First-principles data

Within vdW-DF-C09, Ti5C2N3 [R-3m, No. 166] is found to have a V/N of 9.6 Å3/atom.
Within r2SCAN, HfMo2N3 [P63/mmc] (+3% biaxial strain in the (11-20) plane) is found to have a V/N of 11.0 Å3/atom.
Sn2GeSi5 [Cm, No. 8] was studied in PET-OMat-S (machine-learned potential), where its V/N equals 24.2 Å3/atom.
Within MACE-MPA-0 (machine-learned potential), Rh3Pb2S2 [R-3m] (-1% biaxial strain in the (0001) plane) is found to have a V/N of 19.2 Å3/atom.
Experiment gives unstrained BiTe (P-3m1) a volume of 33.94 Å³/atom (diffraction). Within GFN1-xTB (tight binding), BiTe [P-3m1, No. 164] (+1.6% biaxial strain in the (0001) plane) is found to have a V/N of 31.2 Å3/atom.
HfZrC2 [R-3m, No. 166] was studied in PBE, where its V/N equals 12.8 Å3/atom.
Experimentally, CoFe (Pm-3m) at ambient pressure has a volume of 11.66 Å³/atom (diffraction). Within LDA, B2 CoFe [Pm-3m, No. 221] (at 1.5 GPa) is found to have a V/N of 10.5 Å3/atom.
CuCd2ZnO4 [P3m1] was studied in SevenNet-l3i5 (machine-learned potential), where its V/N equals 14.4 Å3/atom.
As measured, unstrained LaNbO4 (C2/c) has a volume of 13.85 Å³/atom (diffraction). fergusonite LaNbO4 [C2/c] (+3% biaxial strain in the (001) plane) was studied in optB88-vdW (remark: doubtful), where its V/N equals 14.5 Å3/atom.
Pb2TiSnO6 [P4/mmm] was studied in SevenNet-0 (machine-learned potential), where its V/N equals 13.3 Å3/atom.
Within SevenNet-l3i5 (machine-learned potential), Cu2In2S3Se [C2, No. 5] (-0.5% biaxial strain in the (001) plane) is found to have a V/N of 22.5 Å3/atom.
SnReSe4 [P-3m1, No. 164] (at 1.5 GPa) was studied in rev-vdW-DF2, where its V/N equals 22.4 Å3/atom.
When unstrained LaAs (Fm-3m) is measured, the volume is 28.72 Å³/atom (diffraction). rock-salt LaAs [Fm-3m] (-1% biaxial strain in the (001) plane) was studied in MACE-MPA-0 (machine-learned potential), where its V/N equals 29.3 Å3/atom.
PtPdAu6 [P4/mmm, No. 123] (+1.2% biaxial strain in the (001) plane) was studied in EAM (force field), where its V/N equals 16.5 Å3/atom.
Within PBE, YVCoCu [Amm2, No. 38] is found to have a V/N of 17.3 Å3/atom.
Sc6NiTe2 [P-62m, No. 189] (-1.6% uniaxial strain along [11-20]) was studied in PBEsol, where its V/N equals 20.9 Å3/atom.